Computed values

At the PBEsol level, BaLa2Se4 (Fd-3m) shows a volume of 36 Å³/atom.
At the r2SCAN level, SrAuZnGa (R3m) shows a volume of 24 Å³/atom.
According to PET-OMat-S (machine-learned potential), B19 CdAu has a volume of 19 Å³/atom. In experiments on it, the volume is 18.27 Å³/atom (diffraction).
According to r²SCAN+SOC, K2Cd2SnTe4 (C2/m) has a volume of 35 Å³/atom.
According to r²SCAN+SOC, Hf2Ge2SeS (P4mm) has a volume of 18 Å³/atom.
According to r2SCAN, Ba2RuH6 (Fm-3m) has a volume of 14 Å³/atom.
According to PBEsol, Al4PAs3 (P-4m2) has a volume of 22 Å³/atom.
At the HISS level, CrMo3Ru2 (R-3m) shows a volume of 14 Å³/atom.
According to PBEsol, Na3ScO3 (Pm-3m) has a volume of 13 Å³/atom.
At the PBEsol level, HfNbRu2N4 (P3m1) shows a volume of 12 Å³/atom.
At the r2SCAN level, Sr2In2Si2PN5 (P1) shows a volume of 16 Å³/atom.
According to TM, InGa3P4 (P3m1) has a volume of 21 Å³/atom.